trigonal As2Ca2Sr (P-3m1), Ca-site Bi (Bi_Ca), sublattice concentration 1/12 / optB88-vdW (remark: doubtful: the moment doesn't fit the electron count, so bands are partly filled on this k-mesh) / total spin magnetic moment of the cell: 0.612 Bohr magnetons / maximum spin magnetic moment on a single atom: 0.122 Bohr magnetons
TiTa4W5 (P4/mmm), (110) surface, 9.0 Å film / PET-OMAD-S (machine-learned potential) / surface formation energy: 2.95 J/m^2
BaPd2Al5 (Immm), (010) surface, 7.3 Å film / DFT-r2SCAN / mean nearest-neighbour distance: 2.601 Å / film thickness (nucleus to nucleus): 6.043 Å / minimum atomic pair distance r_min: 2.382 Å
monoclinic ordered InAs0.2Sb0.8(010) slab (Cm), t_film = 4.6 Å / HISS+SOC / ionization potential: 5.39 eV
rhombohedral Ba6Ga5O (R-3c), neutral Ba vacancy defect (Vac_Ba), 24-atom supercell / SOGGA11 (remark: doubtful: the average over energy may be far from the value at the Fermi level itself, and can even change the other way) / density of states within about 0.4 eV of the Fermi energy: 0.439 states/eV per atom
tetragonal HfIn2Pd (P4/mmm), neutral Hf self-interstitial (Hf_i), 32-atom supercell / DFT-PBEsol / density of states within about 0.4 eV of the Fermi energy: 0.474 states/eV per atom
monoclinic InSr6Zn (C2/m), neutral Sr-on-In antisite defect (Sr_In), 32-atom supercell, referenced to the pure elements / DFT-HSE06 (remark: doubtful: it includes the strain energy of another functional's geometry) / energy of formation: 2.16 eV
Zr5C3N2 (C2/m), Nb substituting for Zr (site 3 of 3), 1 in 15 / DFT-HSE06 / ΔE_sub: 1.28 eV
monoclinic ordered Hf0.75Zr0.25IrSn (Pm) / SevenNet-l3i5 (machine-learned potential) (remark: doubtful: it relaxed to a cell whose proportions differ from the given one's by over 8%) / atomic volume: 19.6 Å^3/atom
tetragonal AgCaGeNi(100) slab (P4/nmm), t_film = 5.9 Å / DFT-HSE06 (remark: doubtful) / density of states within about 0.2 eV of the Fermi energy: 0.198 states/eV per atom
tetragonal Ca2Ir2O7 (I41/amd), O-site S (S_O) (next to 2 Ir), sublattice concentration 1/28 / SCAN+rVV10 / density of states within about 0.4 eV of the Fermi energy: 0.665 states/eV per atom
trigonal Co3GaTi2 (P-3m1) / MS-PBEl / density of states within about 0.4 eV of the Fermi energy: 0.353 states/eV per atom / DOS spin polarization near E_F: 81.95 % / maximum spin magnetic moment on a single atom: 1.145 Bohr magnetons
trigonal Ba2F6Mg (P-3m1), F-site H (H_F), sublattice concentration 1/18 / LC-ωPBE / theoretical largest energy gap near the Fermi level: 12.65 eV / theoretical occupied-unoccupied gap: 12.65 eV
trigonal AuCuPd6Sn4(10-10) slab (P-3m1), t_film = 3.9 Å / HSEsol (remark: doubtful: it includes the strain energy of another functional's geometry) / surface formation energy: 1.30 J/m^2
monoclinic ordered Hf0.5Zr0.5SSe (Pm), nanosheet, layer count 1 / r2SCAN+D3(BJ) / m_h* (harmonic average over directions): 0.227 m_0
monoclinic Mg2SrZn9 (C2/m), neutral Zn vacancy defect (Vac_Zn) (site 2 of 3), 36-atom supercell / HISS / density of states within about 0.4 eV of the Fermi energy: 0.247 states/eV per atom
rhombohedral CoIr3La2 (R-3m) / DFT-PBEsol / atomic volume: 17.8 Å^3/atom
rhombohedral C5Hf2Nb2W (R3m), C-site Si (Si_C) (next to 6 Hf), sublattice concentration 1/20 / DFT-PBEsol / density of states within about 0.4 eV of the Fermi energy: 0.293 states/eV per atom
monoclinic GeI2La2 (C2/m) / HSE06+D3 / theoretical VBM–CBM gap: 0.71 eV
chalcopyrite CuGaS2, S-site C (C_S), sublattice concentration 1/16 / DFT-HSE06 / theoretical largest energy gap near the Fermi level: 1.669 eV / theoretical occupied-unoccupied gap: 0.613 eV / total spin magnetic moment of the cell: 0.000 Bohr magnetons / maximum spin magnetic moment on a single atom: 0.002 Bohr magnetons [experiment: undoped CuGaS2 (I-42d): band gap 2.5 eV (10 K, free-exciton photoluminescence)]
monoclinic Na5NpO6 (C2/m), Na-site Mg (Mg_Na) (site 3 of 3), sublattice concentration 1/15 / MACE-MPA-0 (machine-learned potential) / ΔE_sub: -2.27 eV
Heusler MgPd2Sb(110) slab, t_film = 9.1 Å / DFT-r2SCAN (remark: doubtful) / density of states within about 0.2 eV of the Fermi energy: 0.315 states/eV per atom
orthorhombic Nb3PtTa2 (Cmmm) / DFT-r2SCAN / density of states within about 0.4 eV of the Fermi energy: 0.852 states/eV per atom
rhombohedral C2CrTaV(11-20) slab (R3m), t_film = 7.4 Å / DFT-r2SCAN (remark: doubtful) / surface formation energy: 2.98 J/m^2
HgCoC4N4Se4 (P1) / HLE16 / maximum spin magnetic moment on a single atom: 2.564 Bohr magnetons
orthorhombic ordered In0.4Ga0.6As0.4Sb0.6 (Imm2) / DFT-PBEsol (remark: without LO-TO splitting) / ω_max(Γ): 228 cm-1
orthorhombic BiIn5Mg2 (Pbam) / DFT-r2SCAN / atomic volume: 25.4 Å^3/atom
hexagonal Mo2NiRu3(11-20) slab (P-6m2), t_film = 6.8 Å / DFT-HSE06 (remark: doubtful) / work function φ: 4.08 eV
MnS2, nanosheet / DFT-r2SCAN / ionization potential: 6.02 eV
HfTi3Mn3Ir (Pmmm) / DFT-r2SCAN (remark: doubtful) / magnetization M: 0.19 μB per atom
orthorhombic ordered Ga0.2Al0.8P0.2Sb0.8 (Imm2) / r2SCAN+SOC / m_h* (harmonic average over directions): 0.180 m_0
monoclinic Cu2Li2O6Te (C2/m), Li-site Hg (Hg_Li), sublattice concentration 1/8 / BEEF-vdW (remark: doubtful: it includes the strain energy of another functional's geometry) / ΔE_sub: 4.53 eV